DFT results

According to HSE06+D3(BJ), 2H-WSe₂ (+0.5% uniaxial strain parallel to [112̄0]) has a theoretical direct gap E_g,dir of 1.911 eV. Experimentally, WSe2 (P63/mmc) has a smallest direct gap of 1.69 eV (as the energy of the A exciton, extrapolated to 0 K, by reflectance contrast spectroscopy, on a flake 20 nm thick).
According to DD-r2SCANH, SeO2 [Fdd2] has a theoretical direct gap E_g,dir of 5.303 eV.
At the GW (G0W0 from PBEsol) level, chalcopyrite ZnSiAs₂ [I4̄2d] shows a theoretical direct gap E_g,dir of 1.570 eV. Experimentally, ZnSiAs2 (I-42d) has a smallest direct gap of 2.13 eV (chalcopyrite, 298 K).
According to DFT (PBEsol), tetragonal CsMg₂Cd₂P₃ [P4mm] has a theoretical direct gap E_g,dir of 1.173 eV.
At the HSE06 hybrid DFT level, orthorhombic CdB₂O₄ [Cccm] (+1.6% uniaxial strain parallel to [100]) shows a theoretical direct gap E_g,dir of 4.949 eV.
According to evGW0@r2SCAN, rhombohedral In₃GaAlN₅ [R3m] has a theoretical direct gap E_g,dir of 0.971 eV.
At the DD-PBE0 level, trigonal GaGeO₃ [P3̄1m] (uniaxial strain ∥ [112̄0]: -3.6%, transverse dimensions constant) shows a theoretical direct gap E_g,dir of 5.495 eV.
According to HSE06 hybrid DFT, marcasite FeS₂ [Pnnm] ((001) plane strained biaxially by -0.75%) has a theoretical direct gap E_g,dir of 3.047 eV.
According to DD-RSH-CAM, rhombohedral In₅Al₂As₄P₃ [R3m] has a theoretical direct gap E_g,dir of 1.058 eV.
According to HSE06 hybrid DFT, Mg3Te2S [Cc] (-1.5% biaxial strain in the (001) plane) has a theoretical direct gap E_g,dir of 3.272 eV.
According to GW (G0W0 from PBE), rhombohedral MgGeN₂ [R3̄m] has a theoretical direct gap E_g,dir of 4.144 eV. As measured, MgGeN2 (Pna21) has a band gap of 4.28 eV (film, optical transmittance).
At the sX-LDA level, CaIn2PbBr6 [R3] (+3% uniaxial strain along [0001], other dimensions held) shows a theoretical direct gap E_g,dir of 3.506 eV.
At the HSE06 hybrid DFT level, KHI2 [I4/mcm] shows a theoretical direct gap E_g,dir of 4.699 eV, a direction-averaged hole mass m_h (harmonic mean) of 0.794 mₑ, an arithmetic mean of the Voigt and Reuss shear moduli of 4.79 GPa, a VRH-averaged elastic modulus E of 12.23 GPa, a single-crystal elastic constant C11 of 18.35 GPa and a single-crystal elastic constant C12 of 10.70 GPa.
According to r2SCAN50+SOC, monoclinic Ba₂SrIn₂AsP₃ [Cm] has a theoretical direct gap E_g,dir of 3.015 eV.
At the DFT (PBEsol) level, BeCd3S4 [P-43m] (+1% biaxial strain in the (001) plane) shows a theoretical direct gap E_g,dir of 1.652 eV.
According to DFT (PBEsol), CdZn2Se3 [Imm2] (at 4 GPa) has a theoretical direct gap E_g,dir of 1.048 eV.
According to DFT (PBEsol), tetragonal Ga₃BP₄ [P4̄m2] has a theoretical direct gap E_g,dir of 0.546 eV.
According to DFT-LDA, tetragonal LiCuAl₂S₄ [I4̄] (in the unit cell of LiCuAl₂Se₄) has a theoretical direct gap E_g,dir of 1.739 eV.
According to DFT-LDA, LiBiTe2 [R-3m] has a theoretical direct gap E_g,dir of 1.054 eV.
At the DFT (PBEsol) level, triclinic MgGaAlSeS₂Te [P1] shows a theoretical direct gap E_g,dir of 2.065 eV.
At the HSE12s+SOC level, In3GaAlSb5 [R3m] (+4.5% shear strain between [0001] and [1-100]) (remark: doubtful: the gap is so narrow that the bands may be crossed or inverted) shows a theoretical direct gap E_g,dir of 0.096 eV.
According to WC, elpasolite Cs₂LiYBr₆ has a theoretical direct gap E_g,dir of 3.928 eV. When Cs2LiYBr6 (Fm-3m) is measured, the band gap is 5.7 eV.
At the optB88-vdW level, rhombohedral Ca₂LaTaO₆ [R3̄] shows a theoretical direct gap E_g,dir of 3.994 eV.
At the DD-r2SCANH level, orthorhombic Sc₂S₂Te [Immm] shows a theoretical direct gap E_g,dir of 2.250 eV.